Computed values

[vdW-DF-cx] η-Ti4Ni2O: stiffness matrix element C33 = 276 GPa, stiffness matrix element C44 = 70.5 GPa, stiffness matrix element C66 = 70.5 GPa
[BEEF-vdW] cubic CsPbCl3 (space group Pm-3m): stiffness matrix element C33 = 47.7 GPa, stiffness matrix element C44 = 6.2 GPa, stiffness matrix element C66 = 6.2 GPa; vs experiment: C44 = 5.04 GPa (by ultrasound)
[HSE06 hybrid DFT] fluorite-type SrF2: stiffness matrix element C33 = 124 GPa, stiffness matrix element C44 = 31.0 GPa, stiffness matrix element C66 = 31.0 GPa; vs experiment: C44 = 31.28 GPa (fluorite, single crystal, 300 K, ultrasonic)
[HSE06 hybrid DFT] rock-salt NiO: stiffness matrix element C33 = 390 GPa, stiffness matrix element C44 = 93.3 GPa, stiffness matrix element C66 = 93.3 GPa; vs experiment: C44 = 105 GPa (NaCl-type, 296 K)